According to r²SCAN, SrCa3N4H2 in P1 has a volume of 15.5 Å³/atom.
At the PET-OMAD-S (machine-learned potential) level, trigonal GaB2NSb2 in P3m1 shows a volume of 15.9 Å³/atom.
According to vdW-DF2, Hg4OTe3 in P3m1 has a volume of 35.5 Å³/atom.
At the PBEsol level, cubic Mn2CoAl intermetallic in F-43m (uniaxial strain ε = -1% along [001]) (remark: doubtful) shows a volume of 11.2 Å³/atom.
At the r²SCAN level, tetragonal Ti4ZrC4 (titanium zirconium carbide) in I4/m shows a volume of 11.9 Å³/atom.
At the r²SCAN level, CsCu2BiCl6 in R-3 (at 1 GPa) shows a volume of 31.6 Å³/atom.
At the r²SCAN level, CoNb in P4/mmm shows a volume of 13.8 Å³/atom.
At the PBEsol level, orthorhombic ordered Cd0.5Zn0.5Te in Pmc21 shows a volume of 30.9 Å³/atom.
According to EAM (force field), Zr4FeCo in I422 (remark: doubtful: it relaxed to a cell whose proportions differ from the given one's by over 8%) has a volume of 18.1 Å³/atom.
At the PBEsol level, tetragonal Hf4Fe intermetallic in I4/m (pressurized to 6 GPa) shows a volume of 18.0 Å³/atom.
At the r²SCAN level, Ba2IrZnO6 in Fm-3m (-1% biaxial strain in the (001) plane) (remark: not the ground state) shows a volume of 13.2 Å³/atom.
At the TM level, tetragonal Ta4FeCo intermetallic in I422 shows a volume of 15.3 Å³/atom.
At the PBEsol level, trigonal Cs2PdF6 (cesium palladium fluoride) in P-3m1 (pressurized to 20 GPa) shows a volume of 13.3 Å³/atom. As measured, Cs2PdF6 (Fm-3m) at ambient pressure has a volume of 20.25 Å³/atom (diffraction).
At the optPBE-vdW level, tetragonal HfCuAl intermetallic in P4/nmm shows a volume of 17.0 Å³/atom.
At the WC level, tetragonal CaNiSn2Ge (calcium nickel tin germanide) in I4mm shows a volume of 21.4 Å³/atom.
At the HSE06 level, monoclinic Na2BiInSe4 (sodium bismuth indium selenide) in P2/m shows a volume of 25.6 Å³/atom.
According to r²SCAN, rhombohedral In7P2As3Sb2 in R3m (uniaxial strain ε = -1.5% along [1-100]) has a volume of 29.4 Å³/atom.
At the r²SCAN level, trigonal ordered Sn0.25Si0.25Ge0.5 in P3m1 shows a volume of 24.9 Å³/atom.
At the WC level, Y3AlO in Pm-3m shows a volume of 20.6 Å³/atom.
At the HSE06+D3(BJ) level, monoclinic Hg3As2I2 in C2/m (pressurized to 2 GPa) shows a volume of 28.0 Å³/atom.
According to PBEsol, tetragonal CaAgSbO4 in I-4 has a volume of 19.2 Å³/atom.
At the SOGGA11 level, ε-Fe2N-type divanadium carbide shows a volume of 11.4 Å³/atom. Experiment gives V2C (Pbcn) a volume of 10.99 Å³/atom (diffraction).
According to MS0, Ga2S2Te in I41md (+0.75% biaxial strain in the (110) plane) has a volume of 26.5 Å³/atom.
According to r²SCAN, PtTe2 in Pnnm has a volume of 26.0 Å³/atom. When PtTe2 (P-3m1) is measured, the volume is 24.43 Å³/atom (diffraction).